{"compound": "(110) rocksalt cesium iodide surface", "system": "10.8 Å thick film", "method": "PBE+D3(BJ)", "E_vac − E_VBM [eV]": 5.17, "measured": "CsI (Pm-3m): ionisation energy = 6.45 eV (photoelectric threshold)"}
{"compound": "(010) SnZnAsP surface", "space_group": "Cc, #9", "system": "4.1 Å thick film", "method": "GGA-PBEsol", "E_vac − E_VBM [eV]": 5.21}
{"compound": "(110) YCaAsS surface", "space_group": "P4/mmm, #123", "system": "5.7 Å thick film", "method": "revPBE", "E_vac − E_VBM [eV]": 4.04}
{"compound": "Sn4S7Se", "space_group": "Cm, #8", "system": "2D sheet, 2-layer-thick film", "method": "HSE06@PBE", "remark": "doubtful", "E_vac − E_VBM [eV]": 6.92}
{"compound": "zinc-blende AlP", "space_group": "F-43m", "system": "(110) surface, 9.7 Å film", "method": "r²SCAN+rVV10", "E_vac − E_VBM [eV]": 5.97}
{"compound": "(110) Ga2InP3 surface", "space_group": "Cmc2_1, #36", "system": "11.6 Å thick film", "method": "DFT-LDA", "E_vac − E_VBM [eV]": 5.51}
{"compound": "Bi2O2Se", "space_group": "I4/mmm", "system": "(101) surface, 3.7 Å film", "method": "GGA-PBEsol", "E_vac − E_VBM [eV]": 5.12, "measured": "Bi2O2Se (I4/mmm): ionisation energy = 5.1 eV (n-type, valence band level)"}
{"compound": "α-SnSe", "space_group": "Pnma", "system": "sheet, 4 layers", "method": "revTPSS", "E_vac − E_VBM [eV]": 4.41, "measured": "SnSe (orthorhombic (GeS-type, Pnma)): ionisation energy = 4.92 eV ((100) face, XPS secondary cut-off)"}
{"compound": "(010) AlNa3GeSe surface", "space_group": "Ima2, #46", "system": "6.9 Å thick film", "method": "GGA-PBEsol", "E_vac − E_VBM [eV]": 2.71}
{"compound": "BiSb3Se3Te3", "space_group": "Cm", "system": "sheet, 1 layer", "method": "PBE+D3(BJ)", "remark": "doubtful", "E_vac − E_VBM [eV]": 5.47}
{"compound": "(11-20) Ba2PCl surface", "space_group": "R-3m, #166", "system": "11.4 Å thick film", "method": "GGA-PBEsol", "E_vac − E_VBM [eV]": 3.00}
{"compound": "rutile (titanium dioxide)", "system": "(110) slab, 13.0 Å thick film", "method": "PW91", "E_vac − E_VBM [eV]": 7.40, "measured": "ionisation energy = 8 eV ((110) face)"}
{"compound": "PtSnS3Se", "space_group": "Pm, #6", "system": "2D sheet, 1 ML", "method": "HSE06@PBE", "remark": "doubtful", "E_vac − E_VBM [eV]": 6.77}
{"compound": "(10-11) silicon-XII surface", "system": "19.6 Å thick hydrogen-passivated film", "method": "HSEsol", "E_vac − E_VBM [eV]": 4.32}
{"compound": "beta-gallium selenide", "space_group": "P6_3/mmc, #194", "system": "2D sheet, 3-layer-thick film", "method": "PBE+D3", "E_vac − E_VBM [eV]": 5.30, "measured": "GaSe (phase not stated): ionisation energy = 5.4 eV"}
{"compound": "BiSbSeTe2", "space_group": "P2/m, #10", "system": "2D sheet, 2-layer-thick film", "method": "PBE+D3", "E_vac − E_VBM [eV]": 4.99}
{"compound": "(11-20) Cd2PCl surface", "space_group": "P3m1, #156", "system": "4.3 Å thick film", "method": "HSE03", "E_vac − E_VBM [eV]": 5.98}
{"compound": "(11-20) AlScN2 surface", "space_group": "R-3m, #166", "system": "6.1 Å thick film", "method": "SCAN", "E_vac − E_VBM [eV]": 4.20}
{"compound": "(110) zincblende aluminum arsenide surface", "system": "18.1 Å thick film", "method": "r²SCAN", "E_vac − E_VBM [eV]": 5.61, "measured": "AlAs (F-43m): ionisation energy = 6 eV"}
{"compound": "orthorhombic MgSiN2", "space_group": "Pna21", "system": "(100) surface, 13.3 Å film", "method": "LAK", "E_vac − E_VBM [eV]": 4.98}
{"compound": "alpha-germanium selenide", "space_group": "Pnma, #62", "system": "2D sheet, 3-layer-thick film", "method": "HSE06@PBE", "E_vac − E_VBM [eV]": 4.82, "measured": "GeSe (orthorhombic (GeS-type, Pnma)): ionisation energy = 5.47 eV (photoemission)"}
{"compound": "(11-20) ZnHgSSe surface", "space_group": "P3m1, #156", "system": "6.1 Å thick film", "method": "GGA-PBEsol", "E_vac − E_VBM [eV]": 5.87}
{"compound": "(110) zincblende silicon carbide surface", "system": "7.7 Å thick hydrogen-passivated film", "method": "GGA-PBEsol", "E_vac − E_VBM [eV]": 5.02}
{"compound": "CuP2", "space_group": "P21/c", "system": "(001) surface, 13.9 Å film", "method": "PBE+D3", "E_vac − E_VBM [eV]": 5.25}